DFT results

formula	space group	system	theory	result	measured
Ge3Si2C	P3m1	-	PET-OMat-S (machine-learned potential)	lowest ω_opt(Γ) (< 0 if imaginary) 68.44 cm⁻¹	-
ordered Si0.375Ge0.625	P-43m	-	GFN1-xTB (tight binding)	lowest ω_opt(Γ) (< 0 if imaginary) 69.57 cm⁻¹	-
NbMo	Cmmm	-3% (001) biaxial strain	MACE-MPA-0 (machine-learned potential)	lowest ω_opt(Γ) (< 0 if imaginary) 166.2 cm⁻¹	-
InGa3Se2S2	P3m1	uniaxial [1-100] strain of +3%	PBE+D3(BJ)	lowest ω_opt(Γ) (< 0 if imaginary) 18.50 cm⁻¹	-
K2TlBiCl6	Fm-3m	-	PET-OMAD-S (machine-learned potential)	lowest ω_opt(Γ) (< 0 if imaginary) -63.32 cm⁻¹	-
2H-GaAs	-	-	GFN1-xTB (tight binding)	lowest ω_opt(Γ) (< 0 if imaginary) 46.31 cm⁻¹	-
beta-Si3N4	-	-	r2SCAN+D4	lowest ω_opt(Γ) (< 0 if imaginary) 184.2 cm⁻¹; one-third of the trace of the high-frequency dielectric tensor 3.997	electronic permittivity = 4
AgCuCoSn	F-43m	-	MACE-MPA-0 (machine-learned potential)	lowest ω_opt(Γ) (< 0 if imaginary) 110.6 cm⁻¹	-